Task: estimate the r2SCAN+rVV10 result for Tl₂ZnSnS₄ [I4̄2m].
Answer: D_calc 6.16 g/cm³, signed distance to the hull of all other phases (positive above) 30 meV per atom and atomization energy per atom 3.37 eV per atom

Task: estimate the hybrid DFT (HSE06) result for Mg₃BeTe₄ [P4̄3m].
Answer: calculated VBM–CBM gap 3.24 eV

Task: estimate the DFT (r2SCAN) result for Li₂Pt₃B [P4₃32].
Answer: cell volume per atom 13.0 A^3/atom
As measured, it has a volume of 12.84 Å³/atom (diffraction).

Task: estimate the r2SCAN+rVV10 result for TmAgTe₂ [P3m1].
Answer: heat of formation -1.01 eV per atom

Q: What does DFT (r2SCAN) give for the (0001) surface of Hf3Nb2Ga3 [P63/mcm]?
A: The work function φ is 3.64 eV.

Q: What does DFT (r2SCAN) give for the (211) surface of ScTi3C4 [Pm-3m]?
A: The work function φ is 2.52 eV.

Q: What does DFT (r2SCAN) give for Hf₃₆GaSn₁₈P₁₇ [P3̄m1]?
A: The elastic shear modulus is 25 GPa and the Young's modulus is 70 GPa.

Task: estimate the r2SCAN+rVV10 result for the ZrPt₆Sn (113) surface [P4/mmm].
Answer: surface formation energy 2.10 J m⁻²

Q: What does DFT (r2SCAN) give for Ag₂HgSiSeS₃ [Cm]?
A: The D_calc is 5.56 g/cm³, the signed distance to the hull of all other phases (positive above) is 29 meV per atom and the atomization energy per atom is 3.17 eV per atom.

Q: What does r2SCAN+rVV10 give for KCuIn₂Se₄ [Cmcm]?
A: The D_calc is 5.52 g/cm³, the signed distance to the hull of all other phases (positive above) is 111 meV per atom, the atomization energy per atom is 3.36 eV per atom and the DOS(EF) is 0.25 per eV per atom.

Q: What does hybrid DFT (HSE06) give for SrHgO₂ [R3̄m]?
A: The net magnetization is 0.00 μB per atom.

Task: estimate the r2SCAN+rVV10 result for La2Zn5Sn [Amm2].
Answer: D_calc 7.15 g/cm³, signed distance to the hull of all other phases (positive above) 70 meV per atom, atomization energy per atom 3.00 eV per atom and DOS(EF) 0.32 per eV per atom